Computed values

Within PBEsol, w-BN (P63mc) (at 5 GPa) is found to have a bulk modulus of 404 GPa. In the lab, BN (wurtzite, P63mc) at ambient pressure shows a bulk modulus of 410 GPa.
CsCl-type RhIn (Pm-3m) was studied in PBEsol, where its bulk modulus equals 175 GPa.
Ga2AlP2As (I-4m2) was studied in PET-OMat-S (machine-learned potential), where its bulk modulus equals 72 GPa.
ordered K0.75Na1.25S (P-43m) was studied in PET-OMAD-S (machine-learned potential) (remark: doubtful: the cell is unstable against strain in DFT), where its bulk modulus equals 24 GPa.
Within PBEsol, ordered Zr0.75Ti0.25N (Pm-3m) is found to have a bulk modulus of 272 GPa.
Within PET-OMAD-S (machine-learned potential), ordered W0.25Mo0.75 (P4/mmm) is found to have a bulk modulus of 269 GPa.
Within PBEsol, the yttrium scandium gallium nitride YScGaN3 (P3m1) is found to have a bulk modulus of 195 GPa.
intermetallic RuCuAl2 (P4/mmm) was studied in PBEsol, where its bulk modulus equals 172 GPa.
Within PET-OMAD-S (machine-learned potential), ordered In0.5Sc0.5N (P-4m2) is found to have a bulk modulus of 136 GPa.
Within PET-OMat-S (machine-learned potential), intermetallic Hf2Li (I4/mmm) is found to have a bulk modulus of 42 GPa.
Within PBEsol, intermetallic CuPt (P4/mmm) is found to have a bulk modulus of 226 GPa.
ordered Sn0.375Ge0.625 (P-43m) was studied in PET-OMAD-S (machine-learned potential), where its bulk modulus equals 52 GPa.
LiIrGa2 (Fm-3m) (at 6 GPa) was studied in PET-OMAD-S (machine-learned potential), where its bulk modulus equals 156 GPa.
PbF2 (Fm-3m) (at 15 GPa) was studied in PET-OMAD-S (machine-learned potential), where its bulk modulus equals 141 GPa. In the lab, PbF2 (β, Fm-3m) at ambient pressure shows a bulk modulus of 60.7 GPa.
InBP2 (P-4m2) was studied in LDA, where its bulk modulus equals 107 GPa.
Within PBEsol, hexagonal vanadium diboride (P = 10 GPa) is found to have a bulk modulus of 338 GPa. In experiments on VB2 (P6/mmm), the bulk modulus is 262 GPa (high-pressure X-ray diffraction).
Within PBEsol, the strontium copper phosphide SrCuP (P6_3/mmc) is found to have a bulk modulus of 73 GPa.
intermetallic TiNbMoRh (F-43m) was studied in r2SCAN, where its bulk modulus equals 216 GPa.
AlB2-type TiB2 (P6/mmm) (at 2.5 GPa) was studied in PET-OMAD-S (machine-learned potential), where its bulk modulus equals 254 GPa. Measurements on TiB2 (hexagonal, P6/mmm) at ambient pressure find a bulk modulus of 252 GPa (from single-crystal elastic constants).
AlBP2 (P-4m2) was studied in PET-OMAD-S (machine-learned potential), where its bulk modulus equals 111 GPa.
AlH3 (aluminum trihydride) (R-3c) (P = 5 GPa) was studied in PBEsol, where its bulk modulus equals 62 GPa. Experiment gives AlH3 (R-3c) a bulk modulus of 40 GPa (synchrotron powder XRD under pressure).
3R-calcium digermanide (R-3m) was studied in PBEsol, where its bulk modulus equals 55 GPa.
alpha-caesium chloride (Pm-3m) was studied in PBE, where its bulk modulus equals 22 GPa. As measured, it has a bulk modulus of 17.1 GPa (piston volume).
Y3CuAu2 (P-3m1) was studied in PET-OMAD-S (machine-learned potential), where its bulk modulus equals 84 GPa.
the silver copper antimonide AgCuSb2 (P-3m1) was studied in PBEsol, where its bulk modulus equals 88 GPa.
Within PBEsol, the sodium platinum hydride Na2PtH4 (I4/mmm) (biaxial ε_∥ = +2%, (001) plane) is found to have a bulk modulus of 22 GPa.
Within PBE+D3(BJ), brucite MgH2O2 (+1.2% shear deformation between [11-20] and [1-100]) is found to have a bulk modulus of 56 GPa. Experiment gives MgH2O2 (brucite (CdI2-type, trigonal), P-3m1) a bulk modulus of 39.6 GPa (300 K, synchrotron powder X-ray diffraction under pressure).
ordered Si0.5Ge0.5 (P-6m2) was studied in PBEsol, where its bulk modulus equals 82 GPa.
Within PET-OMAD-S (machine-learned potential), ZrTaCN (P4/mmm) is found to have a bulk modulus of 270 GPa.
delafossite silver indium oxide (R-3m) was studied in PBEsol, where its bulk modulus equals 125 GPa.
Within PBEsol, Si2GeSn (Fmm2) (-0.5% uniaxial strain along [010]) is found to have a bulk modulus of 65 GPa.
Within PET-OMAD-S (machine-learned potential), the lanthanum lead telluride La3PbTe4 (Pm-3m) is found to have a bulk modulus of 63 GPa.